First-principles data

r²SCANh run on GdPt in Pnma finished: lattice constant a = 7.136 Å, lattice constant b = 4.530 Å, lattice constant c = 5.590 Å; vs experiment: a = 7.164, b = 4.458, c = 5.574 Å (diffraction, on the paper's own axes)
BEEF-vdW run on BaCrO4 in Pnma finished: energy of formation = -2.49 eV/atom; vs experiment: formation enthalpy = -1446 kJ/mol (298 K)
r²SCAN+D4 run on SnBaS₂ in P2₁/c finished: volume = 29.1 Å³/atom; vs experiment: volume = 28.57 Å³/atom (diffraction)
vdW-DF-cx run on D022 Ni₃V finished: volume = 10.8 Å³/atom; vs experiment: volume = 11.14 Å³/atom (diffraction)
revPBE run on CdSiP2 in I-42d (remark: the highest of several in any direction) finished: LO phonon at Γ = 475 cm⁻¹
r2SCAN meta-GGA run on tarapacaite (CrK₂O₄) finished: volume = 16.5 Å³/atom; vs experiment: volume = 16.84 Å³/atom (diffraction)
PBE0 run on alpha-Mo₃Bi₂O₁₂, single point on the r2SCAN geometry finished: theoretical band gap = 4.40 eV; vs experiment: band gap = 2.88 eV
DD-RSH-CAM with spin-orbit coupling run on Zn₂CaN₂ in P3̄m1, single point on the r2SCAN geometry finished: theoretical band gap = 2.10 eV; vs experiment: band gap = 1.98 eV (trigonal, isostructural to CaMg2N2, ceramic, 10 K, photoluminescence)
vdW-DF3-opt2 run on lacunar spinel Mo₄GaS₈ in F4̄3m finished: net moment = 0.08 μB/atom
r2SCAN meta-GGA run on BGO (Bi₄Ge₃O₁₂) finished: energy of formation = -1.57 eV/atom
DFT (PBE) run on ThOSe in P4/nmm finished: energy of formation = -2.90 eV/atom
PBE+D3 run on sigma-AlTa₂ finished: volume = 16.7 Å³/atom